{"compound": "HfOI2", "space_group": "R3m", "system": "pressure: 1.5 GPa", "method": "r2SCAN+rVV10", "calculated band gap [eV]": 1.32}
{"compound": "Sb3Te4", "space_group": "R-3m", "system": "at 1.5 GPa", "method": "r2SCAN+D3(BJ)", "density of states within about 0.2 eV of the Fermi level [states/eV per atom]": 0.462}
{"compound": "β′-molybdenum trioxide", "system": "pressure: 1.5 GPa", "measured": "MoO3 (P21/c) at ambient pressure: volume 13.34 Å³/atom (diffraction)", "method": "DFT-PBEsol", "volume [Å³/atom]": 12.8}
{"compound": "TiW3", "space_group": "Immm", "method": "EAM (force field)", "volume [Å³/atom]": 16.3}
{"compound": "TiPd2In", "space_group": "P4/mmm", "method": "DFT-r2SCAN", "bulk modulus [GPa]": 141}
{"compound": "Ag5RhPt2", "space_group": "P3m1", "method": "DFT-r2SCAN", "magnetic moment [μB/atom]": 0.04}
{"compound": "Ba2BiSbO6", "space_group": "R-3", "system": "ε_biax = +0.5% in the (0001) plane", "method": "DFT-HSE06", "onset of strong absorption (10 per μm) [eV]": 3.970, "reflectance at 589 nm [%]": 13.27, "refractive index at 589 nm": 2.146, "extinction coefficient at 589 nm": 0.000, "refractive index at 193 nm": 1.954, "extinction coefficient at 193 nm": 0.825}
{"compound": "Nb2Mo2CN3", "space_group": "P3m1", "system": "+2.4% [0001] uniaxial strain", "method": "DFT-r2SCAN", "mean transverse strain [%]": -0.592}
{"compound": "C18H15ClF3NO", "space_group": "P1", "method": "DD-RSH-CAM", "calculated smallest direct gap [eV]": 6.412}
{"compound": "Ag3Sn5", "space_group": "Pmmm", "method": "DFT-HSE06", "calculated band gap [eV]": 0.00}
{"compound": "1T-titanium disulfide", "space_group": "P-3m1", "system": "[1-100], [11-20] shear strain component = +3%", "measured": "unstrained TiS2 (P-3m1): band gap 0.2 eV (approximate, degenerate semiconductor)", "method": "HSE06+D3(BJ)", "remark": "doubtful", "calculated band gap [eV]": 0.48}
{"compound": "NaClF6", "space_group": "R-3m", "method": "SevenNet-0 (machine-learned potential)", "volume [Å³/atom]": 15.3}
{"compound": "Co3Ni7", "space_group": "C2/m", "method": "PET-OMat-S (machine-learned potential)", "remark": "without LO-TO splitting", "highest zone-center phonon [cm-1]": 275}
{"compound": "Mg3HgTi4N8", "space_group": "P1", "method": "PET-MAD-S 1.6 (machine-learned potential)", "formation energy [eV/atom]": -1.25}
{"compound": "CuTa2Sb3", "space_group": "P-4m2", "method": "DFT-PBEsol", "elastic constant C33 [GPa]": 266.2, "elastic constant C44 [GPa]": 87.14, "Poisson's ratio (Hill average)": 0.256, "longitudinal speed of sound in a polycrystal [km/s]": 4.702, "transverse speed of sound in a polycrystal [km/s]": 2.692, "elastic Debye temperature [K]": 332.2}
{"compound": "hexagonal Ti3Sn", "method": "DFT-PBEsol", "volume [Å³/atom]": 17.3}
{"compound": "Mo3B2", "space_group": "P4/mbm", "method": "r2SCAN+rVV10", "volume [Å³/atom]": 11.3}
{"compound": "Ti2FeCo2", "space_group": "Immm", "system": "-2% uniaxial strain along [001]", "method": "DFT-PBEsol", "lattice constant a [Å]": 3.918, "lattice constant b [Å]": 4.687, "lattice constant c [Å]": 6.882, "density [g/cm³]": 7.080, "mean distance to the nearest neighbour [Å]": 2.305, "shortest distance from Fe to its first shell of neighbours [Å]": 2.316}
{"compound": "CrPt4RhP", "space_group": "P4/mmm", "method": "DFT-PBEsol", "bulk modulus [GPa]": 249}
{"compound": "Hf2RePt", "space_group": "P4/mmm", "method": "DFT-r2SCAN", "bulk modulus [GPa]": 207}
{"compound": "tetragonal strontium hafnate", "system": "+1.5% uniaxial deformation along [110], cell otherwise fixed", "method": "GLLB-SC", "electron effective mass [m_e]": 0.68}
{"compound": "Nb2Ti2BiSb", "space_group": "I4mm", "method": "DFT-PBEsol", "volume [Å³/atom]": 19.7}
{"compound": "BaZrGeO5", "space_group": "C2/c", "method": "MACE-MPA-0 (machine-learned potential)", "formation energy [eV/atom]": -2.84}
{"compound": "molybdenum", "space_group": "Im-3m", "measured": "a = 3.14 Å (bcc, 298 K), density 10.2 g/cm³ (bcc, 298 K)", "method": "DFT-r2SCAN", "lattice constant a [Å]": 3.153, "density [g/cm³]": 10.16, "mean distance to the nearest neighbour [Å]": 2.731, "shortest distance from Mo to its first shell of neighbours [Å]": 2.731, "longest distance from Mo to its first shell of neighbours [Å]": 2.731}
{"compound": "LaHf5N4", "space_group": "C2/m", "method": "TM", "density of states within about 0.2 eV of the Fermi level [states/eV per atom]": 0.394}
{"compound": "chalcopyrite cadmium tin arsenide", "system": "+1.5% biaxial (110) strain at constant perpendicular cell length", "method": "DFT-PBEsol", "energy relative to the unstrained cell [meV/atom]": 4.537, "mean in-plane stress, positive in tension [GPa]": 1.797}
{"compound": "IrCo6Ni5", "space_group": "Cmmm", "system": "+1.5% uniaxial strain along [001]", "method": "DFT-r2SCAN", "magnetic moment [μB/atom]": 1.31}
{"compound": "Sc4SbS3", "space_group": "I4/mmm", "method": "DFT-PBEsol", "density of states within about 0.2 eV of the Fermi level [states/eV per atom]": 0.478}
{"compound": "C12H9NOS2", "space_group": "P2_1/c", "system": "pressure: 2 GPa", "measured": "C12H9NOS2 (P21/c) at ambient pressure: volume 11.04 Å³/atom (100 K, diffraction)", "method": "r2SCAN+D3(BJ)", "volume [Å³/atom]": 9.6}
{"compound": "Ga4NPAs2", "space_group": "I-42m", "method": "DFT-PBEsol", "volume [Å³/atom]": 18.7}
{"compound": "CuCoP2O7", "space_group": "C2", "method": "DFT-PBEsol", "largest spin moment on one atom [μB]": 2.783}
{"compound": "Cu6In2SnSb", "space_group": "P-6m2", "method": "DFT-PBEsol", "volume [Å³/atom]": 16.8}